Simulation summary

crystal; space group; system; functional; result; expt.
Co-Pd-Fe compound Co₂Pd₂Fe; I4mm; -; PBEsol; B0 212 GPa; -
C₃H₉ISn; P2₁/m; -; HSE06+D3; theoretical band gap 5.11 eV; -
corundum-type diindium trisulfide; -; under uniaxial strain of +0.75% in the [0001] direction; PET-OMat-S (machine-learned potential); "total energy per atom referenced to zero strain 0.300 meV/atom; uniaxial stress (tension positive) 0.570 GPa"; -
Ta₇Ge (tantalum germanide); Pm3̄; -; r2SCAN; E_f -0.12 eV/atom; -
Sc2Pt9Ga; P4/mmm; -; LDA; N(E) within ~0.4 eV of EF 0.567 states/eV per atom; -
Ta-Ir-Co compound TaIrCo₂; Amm2; -; SOGGA; N(E) within ~0.2 eV of EF 0.820 states/eV per atom; -
Zn3Hg3S5Se; P1; -; PBEsol; electron effective mass 0.07 m_e; -
BaVCl₆ (barium vanadium chloride); R3̄; moments aligned ↑↑↓; BLYP; magnetic moment per atom 0.04 μB/atom; -
Nb-Co-Pt compound NbCo₄Pt; F4̄3m; -; PET-OMat-S (machine-learned potential); "shear modulus (VRH average) 89.19 GPa; E_Hill 231.8 GPa; C11 307.4 GPa; C12 135.5 GPa; C44 91.41 GPa; VRH Poisson's ratio 0.300"; -
Zr2VCo2Cu; P21/m; -; r²SCAN+rVV10; E_f -0.16 eV/atom; -
FeCu3C6N6; P-31m; -; PET-OMat-S (machine-learned potential); cell volume per atom 17.3 A^3/atom; -
Nb4TeS7; P3m1; +3.38% shear strain between [11-20] and [0001]; r²SCAN+D3(BJ); "N(E) within ~0.4 eV of EF 0.520 states/eV per atom; total energy per atom referenced to zero strain 1.068 meV/atom; τ_shear 0.493 GPa"; -
C₈H₅ClP₄; P1̄; -; r²SCAN+D4; electron effective mass 1.82 m_e; -
Ti₃Bi₂Sb (titanium bismuth antimonide); Cmcm; -; HSE12s; N(E) within ~0.4 eV of EF 0.521 states/eV per atom; -
Ba6SiGeO2; P4/mmm; -; r2SCAN; "C44 25.97 GPa; VRH Poisson's ratio 0.232; isotropic aggregate VP 3.947 km s⁻¹; isotropic aggregate VS 2.333 km s⁻¹; Debye temperature from elastic constants 245.2 K"; -
HfSn₃S₈ (hafnium tin sulfide); P3m1; -; HSE06+D3(BJ); theoretical minimum vertical band gap 2.508 eV; -
W₄C₃ (tungsten carbide); R3̄m; -; MACE-MPA-0 (machine-learned potential); E_f 0.11 eV/atom; -
Ga₂AlN₃ (gallium aluminum nitride); Cm; Cm ordering, 50% unlike pairs; LDA; cell volume per atom 10.9 A^3/atom; -
KInSe (potassium indium selenide); Cmcm; -; HSE06; theoretical band gap 0.67 eV; -
InIrF₆ (indium iridium fluoride); R3̄; -; PET-MAD-S 1.6 (machine-learned potential); E_f -2.14 eV/atom; -
LaZrNO₂; I2₁2₁2₁; -; HSE06@PBE; theoretical band gap 3.55 eV; LaZrNO2 (Pnma): band gap = 2.8 eV
Cd₆BeS₃Te₄; R3m; -; TASK; theoretical minimum vertical band gap 1.385 eV; -
As₂SSe₂; R3̄m; -; HSE06+D3(BJ); theoretical minimum vertical band gap 0.680 eV; -
Ni-Pd-Al compound NiPd₇Al₈; Cm; -; PBEsol; N(E) within ~0.4 eV of EF 0.426 states/eV per atom; -
RhPdP (rhodium palladium phosphide); P4/nmm; -; HSE06; "C33 378.6 GPa; C44 46.13 GPa; VRH Poisson's ratio 0.340; isotropic aggregate VP 5.475 km s⁻¹; isotropic aggregate VS 2.696 km s⁻¹; Debye temperature from elastic constants 372.5 K"; -
Be2Ge; Fm-3m; -; HSE06; cell volume per atom 12.8 A^3/atom; -
thiourea (CH4N2S); Pnma; at 6 GPa; r²SCAN+D3(BJ); cell volume per atom 8.3 A^3/atom; CH4N2S (Pnma) at ambient pressure: volume = 11.27 Å³/atom (diffraction)
zinc tungsten oxide (ZnWO₄); P2/c; (010) biaxial strain, ε = +2%; GAM; theoretical band gap 3.08 eV; -
ZrTiW₂C₃ (zirconium titanium tungsten carbide); Cm; -; PET-OMat-S (machine-learned potential); E_f -0.51 eV/atom; -
C₁₈H₁₀Cl₂O₂Te₂; P2₁/c; -; HSE06+D3; theoretical minimum vertical band gap 1.694 eV; -
CuCd2InSe4; Cm; -; r2SCAN; "lattice parameter a 15.69 angstrom; b-axis lattice constant 4.223 angstrom; c-axis length 7.298 angstrom; density 5.581 g/cm3; avg. NN distance rNN 2.531 angstrom; lattice angle β of the conventional cell 117.7 deg"; -
V6TeSe; P3; at 3 GPa; PET-OMAD-S (machine-learned potential); cell volume per atom 13.3 A^3/atom; -